Calculated properties

formula & symmetry & system & experiment & theory & remark & result \\
\hline
ZnPtSn & F-43m & - & - & MS-PBEl & - & computed band gap 0.00 eV \\
orthorhombic Ni$_2$Te & #63 & (010) in-plane biaxial strain of +1.5% & - & DFT (LDA) & - & volume 16.4 Å³ per atom \\
trigonal MgNi$_3$Ag$_2$ & #164 & - & - & hybrid DFT (HSE06) & - & elastic constant C33 226.0 GPa; elastic constant C44 34.28 GPa; Poisson's ratio (Hill average) 0.356; longitudinal speed of sound in a polycrystal 4.546 km/s; transverse speed of sound in a polycrystal 2.150 km/s; elastic Debye temperature 300.4 K \\
Pb3SrNb2O9 & P-3m1 & - & - & r2SCAN+rVV10 & - & volume 15.6 Å³ per atom \\
hexagonal Co$_3$Si & #194 & uniaxial [0001] strain of -2.4% & - & hybrid DFT (HSE06) & without LO-TO splitting & highest zone-center phonon frequency 404 cm⁻¹ \\
rhombohedral ZnAlInTiO$_6$ & #146 & - & - & DFT-PBEsol & - & volume 10.5 Å³ per atom \\
rhombohedral strontium zirconium trioxide & #148 & - & SrZrO3 (Pnma): volume 13.79 Å³/atom (diffraction) & DFT (r2SCAN) & - & volume 15.0 Å³ per atom \\
tetragonal SrNb$_2$Si$_2$C & #123 & - & - & PBEsol+DMFT & - & computed band gap 0.00 eV \\